1. CuInGe$_2$O$_6$ (space group R3), Cd-for-Cu substitution (CdCu), 1 in 4: DFT-r2SCAN density of states within about 0.4 eV of the Fermi level 0.060 states/eV per atom
2. TiNi$_2$Si$_3$ (titanium nickel silicide) (space group I4/mmm), Cu-for-Ni substitution (CuNi) (5-fold site), 1 in 16: DFT-HSE06 density of states within about 0.4 eV of the Fermi level 0.318 states/eV per atom
3. Sr-Cu compound SrCu (space group Pnma), neutral vacant Sr site (VSr) (site 2 of 2), 32-atom cell, Sr-rich: DFT-HSE06 (remark: doubtful: it includes the strain energy of another functional's geometry) defect formation energy 1.62 eV
4. Ir-Sn compound IrSn (space group P$\bar{3}$m1), Ti-for-Sn substitution (TiSn), 1 in 18: DFT-PBEsol substitution energy -0.11 eV
5. Ru-Ni-Cu compound RuNi$_2$Cu (space group P$\bar{6}$m2), neutral vacant Ni site (VNi), 36-atom cell: DFT-r2SCAN mean outward shift of the defect site's first shell of neighbours -0.017 Å, largest shift of a host atom 0.038 Å
6. Ti$_6$GeSi$_2$ (space group P$\bar{6}$2m), (10$\bar{1}$0) face, 11.9 Å film: DFT-PBEsol calculated band gap 0.00 eV
7. Cr$_2$WMoN$_4$ (chromium tungsten molybdenum nitride) (space group P3m1), F-for-N substitution (FN) (site 3 of 8), 4.17% F: DFT-r2SCAN density of states within about 0.4 eV of the Fermi level 0.571 states/eV per atom
8. SnS$_2$ (tin sulfide) (space group Fd$\bar{3}$m), Ge-for-Sn substitution (GeSn), 1 in 16: DD-PBE0 calculated widest gap near the Fermi level 2.115 eV, calculated gap between filled and empty levels 2.115 eV; vs experiment: undoped SnS2 (2H, P-3m1): band gap = 2.2 eV (indirect)
9. Rb5CuBi2 (space group R-3m): PET-OMat-S+D3(BJ) (machine-learned potential) bulk modulus 14 GPa
10. AgHg$_2$AlS$_4$ (silver mercury aluminum sulfide) (space group I$\bar{4}$2m), (100) face, 14.4 Å film: DFT-PBEsol electron affinity 5.21 eV
11. TaWMoP$_3$ (tantalum tungsten molybdenum phosphide) (space group R3), Ti-for-Ta substitution (TiTa), 1 in 4: DFT-PBEsol density of states within about 0.4 eV of the Fermi level 0.448 states/eV per atom
12. Zr$_2$Mo$_3$Ge$_4$ (zirconium molybdenum germanide) (space group P2$_1$/c), (100) face, 12.8 Å film: vdW-DF2 work function 4.40 eV
13. Cu2GeSTe2 (space group Imm2), (100) surface, 4.2 Å film: DFT-r2SCAN mean distance to the nearest neighbour 2.308 Å, distance between the film's outermost nuclei 2.988 Å, shortest distance between two atoms 2.165 Å
14. NbMo$_2$Se$_4$Te$_2$ (space group Cm): PET-OMAD-S (machine-learned potential) (remark: doubtful: it includes the strain energy of another functional's geometry) energy of formation -0.62 eV/atom
15. Rh-Zn-Ga compound RhZn$_2$Ga (space group P6$_3$/mmc), (0001) face, 7.9 Å film: DFT-PBEsol work function 4.32 eV
16. K$_2$MgCoH$_6$ (potassium magnesium cobalt hydride) (space group P$\bar{3}$m1), (11$\bar{2}$0) face, 8.6 Å film: r2SCAN+rVV10 surface energy 0.36 J/m2
17. Y$_5$NiSe$_4$ (yttrium nickel selenide) (space group I4/m), (110) face, 12.6 Å film: DFT-HSE06 work function 3.10 eV
18. Fe-Pt compound FePt$_2$ (space group I4/mmm): MS-B86bl density of states within about 0.2 eV of the Fermi level 0.627 states/eV per atom, mean Fermi velocity 5.751 10⁵ m/s, spin polarisation near the Fermi level -31.29 %, largest spin moment on one atom 3.152 μB
19. Al7P4As3 (space group Cm), Sb substituting for As (site 1 of 3), 1 in 6: DFT (LDA) calculated widest gap near the Fermi level 1.190 eV, calculated gap between filled and empty levels 1.190 eV
20. Y-Au-In compound YAuIn (space group P$\bar{6}$2m): PET-OMAD-S (machine-learned potential) volume 22.1 Å³/atom; vs experiment: volume = 22.24 Å³/atom (diffraction)
21. MnRh6Al5 (space group Cmmm): DFT-PBEsol bulk modulus 211 GPa
22. Nb$_2$Mo$_6$C$_3$N$_5$ (space group P3m1): optB88-vdW (remark: doubtful: it includes the strain energy of another functional's geometry) energy of formation -0.56 eV/atom
23. TiTaSb (space group I4/mmm), neutral Ta-on-Ti antisite, 30-atom cell: DFT-r2SCAN density of states within about 0.4 eV of the Fermi level 0.587 states/eV per atom
24. Co-Cu compound Co$_3$Cu (space group P4/mmm): DFT-HSE06 density of states within about 0.2 eV of the Fermi level 0.379 states/eV per atom, spin polarisation near the Fermi level -51.79 %, largest spin moment on one atom 1.985 μB
25. MgSc$_2$RuC (magnesium scandium ruthenium carbide) (space group P4/mmm), neutral vacant Mg site (VMg), 30-atom cell, from the pure elements: DFT-HSE06 (remark: doubtful: it includes the strain energy of another functional's geometry) defect formation energy 1.43 eV
26. VTa$_4$NbC$_6$ (vanadium tantalum niobium carbide) (space group P3m1), Ti-for-vanadium substitution (Ti$_{V}$), 1 in 4: DFT-PBEsol density of states within about 0.4 eV of the Fermi level 0.340 states/eV per atom
27. In$_3$N$_2$P (space group Cmc2$_1$), Pb-for-In substitution (PbIn) (site 3 of 3), 1 in 12: optB88-vdW (remark: doubtful: it includes the strain energy of another functional's geometry) substitution energy 1.41 eV
28. Cs$_3$AgF$_4$ (cesium silver fluoride) (space group Immm), (100) face, 6.0 Å film: DFT-PBEsol electron affinity 1.79 eV
29. AgBiW$_2$O$_8$ (silver bismuth tungsten oxide) (space group I$\bar{4}$), neutral O self-interstitial (O$_{i}$), 24-atom cell, from the pure elements: DFT (LDA) (remark: doubtful: it includes the strain energy of another functional's geometry) defect formation energy 1.26 eV
30. Sc4FeCo3 (space group I4/mmm), (100) surface, 6.5 Å film: DFT-r2SCAN surface energy 1.64 J/m2
31. InSnAu$_4$Sb$_2$Bi$_4$ (space group Pm): vdW-DF3-opt2 density of states within about 0.4 eV of the Fermi level 0.379 states/eV per atom
32. WMo$_3$P$_6$As$_2$ (space group Cm), neutral As-on-Mo antisite defect (AsMo) (site 3 of 3), 36-atom cell, from the pure elements: DFT-PBEsol defect formation energy 4.03 eV